Calculated properties

Crystal & Symmetry & System & Theory & Result & experimental value \\
\hline
CrSrSi$_4$O$_{10}$ & P4/ncc & - & DFT-HSE06 & volume 13.7 Å³ per atom & volume 13.50 Å³/atom (diffraction) \\
Rh$_4$Zr$_4$SbAs$_3$ & P$\bar{4}$3m & -2.25% uniaxial strain parallel to [001] & PBEsol+DMFT & largest lasting moment of a d shell in the paramagnet 0.013 μB; largest instantaneous moment of a d shell 1.186 μB & - \\
Ba4Pb3O10 & I4/mmm & - & SevenNet-0 (machine-learned potential) & elastic constant C44 44.46 GPa; Poisson's ratio (Hill average) 0.252; longitudinal speed of sound in a polycrystal 4.607 km/s; transverse speed of sound in a polycrystal 2.651 km/s; elastic Debye temperature 338.5 K & - \\
PdCo & Pmma & (001) plane strained biaxially by -1.5% & vdW-DF & net magnetic moment 1.10 μB per atom & unstrained PdCo (phase not stated): saturation moment per atom 1.16 μB \\
In$_2$CoIr & P4/mmm & - & DFT-r2SCAN & theoretical band gap 0.00 eV & - \\
TlIBr$_6$ & R$\bar{3}$m & - & DFT-PBEsol & formation energy -0.30 eV per atom & - \\
Bi$_4$Sb$_2$Se$_9$ & Cm & - & MS-PBEl & theoretical smallest direct gap 0.318 eV & - \\
Zn$_3$La$_2$Si & Fmmm & - & DFT-PBEsol & density of states within about 0.4 eV of the Fermi level 0.729 states/eV per atom & - \\